| formula | space group | case | theory | remark | result | experiment |
|---|---|---|---|---|---|---|
| rhombohedral CsSnI₃ | #160 | - | HSE06@PBE | doubtful: the k-mesh, or the interpolation on it, may be too coarse | computed band gap 0.58 eV | - |
| InBAl4P2Sb4 | Pmm2 | 2 + 2 superlattice | r²SCAN | - | formation enthalpy -0.13 eV per atom | - |
| orthorhombic RuWO₄ | #65 | superlattice with a 1 + 1 repeat | GGA-PBEsol | - | K0 281 GPa | - |
| trigonal VSeS | #164 | superlattice with a 2 + 2 repeat | r²SCAN+D3(BJ) | - | average volume per atom 18.4 Å^3/atom | - |
| hexagonal close-packed Lu | - | - | r²SCAN+SOC | - | average volume per atom 28.8 Å^3/atom | volume 29.50 Å³/atom (diffraction) |
| orthorhombic ZrTiPd₄ | #65 | - | TM | doubtful: it includes the strain energy of another functional's geometry | formation enthalpy -0.64 eV per atom | - |
| 4H-SnS₂ | - | - | r²SCAN+D3(BJ) | - | electron effective mass m* 0.40 m_0 | - |
| trigonal FrKAg₂Te₂ | #164 | - | r²SCAN | - | hole effective mass (harmonic mean over directions) 0.177 m_0; Voigt–Reuss–Hill shear modulus 14.94 GPa; VRH-averaged elastic modulus E 37.57 GPa; elastic stiffness constant C11 64.97 GPa; elastic stiffness constant C12 27.84 GPa; elastic stiffness constant C13 11.62 GPa | - |
| rhombohedral Ta₃Nb₃Pt₂ | #155 | superlattice with a 1 + 1 repeat | GGA-PBEsol | - | DOS near EF (about ±0.4 eV) 1.014 states/eV per atom | - |
| monoclinic VFe₂NiPt | #13 | superlattice with a 2 + 2 repeat | GGA-PBEsol | doubtful | theoretical density 11.43 g/cm^3; average nearest-neighbor distance 2.463 Å; lattice constant a 5.790 Å; cell parameter along the b axis 7.170 Å; lattice constant c 8.146 Å; conventional unit cell angle β 134.3 ° | - |
| RhIn2 | P4/mmm | - | rSCAN | - | computed band gap 0.00 eV | - |
| monoclinic AgAuO₂ | #10 | superlattice with a 1 + 1 repeat | HSE06+D3(BJ) | - | median of the energy distribution of optical transitions 2.544 eV | - |
| CoPdB2 | P21/c | 2 + 2 superlattice | r²SCAN | - | computed band gap 0.00 eV | - |
| LaBrClI | P-1 | 2 + 2 superlattice | MACE-MPA-0 (machine-learned potential) | - | K0 23 GPa | - |
| tetragonal Pd₂Al | #140 | - | MACE-MPA-0 (machine-learned potential) | - | average volume per atom 15.4 Å^3/atom | - |
| EuLiTeF | P4/nmm | - | LDA (VWN) | - | net magnetization 1.75 μB/atom | - |
| C11b Cr₂Al | - | - | GGA-PBEsol | - | computed band gap 0.00 eV | - |
| orthorhombic Mn₂FePb₃ | #65 | - | PET-OMat-S (machine-learned potential) | - | average volume per atom 19.4 Å^3/atom | - |
| FeCo2Pt2Pd3 | I4mm | 1 + 1 superlattice | SOGGA | - | net magnetization 1.01 μB/atom | - |
| trigonal Co₄PdPtNi₆ | #156 | superlattice with a 1 + 1 repeat | r²SCAN | - | net magnetization 1.02 μB/atom | - |
| trigonal Y₂H₂ClI₃ | #156 | - | HSE06+D3 | - | average volume per atom 25.3 Å^3/atom | - |
| cubic WV₄Al | #216 | - | GGA-PBEsol | - | average volume per atom 13.7 Å^3/atom | - |
| tetragonal HfNi₂Si₂ | #139 | - | PBEsol+DMFT | - | maximum long-time d-shell magnetic moment in the paramagnetic phase 0.054 μ_B; highest instantaneous on-site magnetic moment of the d electrons 0.962 μ_B; mass enhancement factor 1.135 | - |
| monoclinic Cu₂C₂N₂SeS | #6 | superlattice with a 1 + 1 repeat | GGA-PBEsol | - | average volume per atom 17.8 Å^3/atom | - |
| rhombohedral Zr₃Ta₃Al₂ | #155 | - | r²SCAN | - | theoretical density 9.432 g/cm^3; average nearest-neighbor distance 2.739 Å; lattice constant a 7.552 Å; lattice constant c 9.308 Å; Al–neighbour distance averaged over the 12 closest atoms 2.992 Å | - |
| hexagonal CaHgGe | #194 | - | LDA | doubtful | DOS near EF (about ±0.4 eV) 0.206 states/eV per atom | - |
| BiInO3 | P63/mmc | - | r²SCAN | - | average volume per atom 15.3 Å^3/atom | BiInO3 (Pna21): volume 13.99 Å³/atom (diffraction) |
| CuC2N3 | Cmcm | - | M11 | - | computed band gap 8.85 eV | - |
| Ba2CPNBr2 | Cm | - | GW (G0W0@HSE06) | - | threshold energy for strong absorption (10 per micrometer) 4.940 eV; R(589 nm) 9.567 %; refractive index at 589 nm 1.896; optical constant k at λ = 589 nm 0.000; refractive index at 193 nm 1.613; optical constant k at λ = 193 nm 0.676 | - |
| rhombohedral SrNi₂Ge | #166 | - | rev-vdW-DF2 | - | DOS near EF (about ±0.4 eV) 0.630 states/eV per atom | - |
| hexagonal PtTe | #194 | - | r²SCAN | - | average volume per atom 21.9 Å^3/atom | volume 19.93 Å³/atom (diffraction) |
| orthorhombic WV₂Re₂Al | #44 | superlattice with a 1 + 1 repeat | AM05 | - | DOS near EF (about ±0.4 eV) 0.646 states/eV per atom | - |